First-principles data

LiGaGe (space group P63mc), +2% biaxial strain in the (0001) plane, other dimensions held by PBE+D3(BJ) → mean density of states in a window of roughly ±0.2 eV centred on EF 0.103 states/eV per atom
Ni3In2Sb2 (space group Cm), +3% (010) biaxial strain by PBE → mean density of states in a window of roughly ±0.2 eV centred on EF 0.448 states/eV per atom, strain energy per atom 12.51 meV/atom, avg. in-plane stress (+ = tension) 3.337 GPa
InAl3As4 (space group P2/m), at a pressure of 5 GPa by r²SCAN+D3(BJ) → mean density of states in a window of roughly ±0.2 eV centred on EF 0.203 states/eV per atom
FeCo2Ni (space group P4/mmm), +0.5% (100) biaxial strain by PBE → mean density of states in a window of roughly ±0.2 eV centred on EF 0.880 states/eV per atom, average Fermi velocity 3.143 10⁵ m/s, spin polarization near the Fermi level -59.76 %, maximum local spin moment 2.645 μB
ZrTiS3Se (space group P3m1), uniaxially strained by +2% along [11-20], zero transverse strain by rev-vdW-DF2 → mean density of states in a window of roughly ±0.2 eV centred on EF 0.198 states/eV per atom, strain energy per atom 2.907 meV/atom, uniaxial stress σ (positive in tension) 2.347 GPa
nickel, uniaxially strained by +0.8% along [001] by PBEsol → mean density of states in a window of roughly ±0.2 eV centred on EF 1.652 states/eV per atom, average Fermi velocity 2.846 10⁵ m/s, spin polarization near the Fermi level -79.56 %, maximum local spin moment 0.629 μB, strain energy per atom 0.343 meV/atom, uniaxial stress σ (positive in tension) 1.443 GPa; vs experimental value: unstrained Ni (Fm-3m): ordered moment 0.62 μB (for Ni, neutron scattering)
Co4HfZrSi4 (space group Cmmm), -1.5% (001) biaxial strain by PBE (remark: doubtful: the k-mesh, or the interpolation on it, may be too coarse) → mean density of states in a window of roughly ±0.2 eV centred on EF 0.506 states/eV per atom
WTaTe4, sheet, biaxially strained in plane by +1.5% by PBE → mean density of states in a window of roughly ±0.2 eV centred on EF 0.375 states/eV per atom, mean in-plane 2D stress (positive = tensile) 1.511 N/m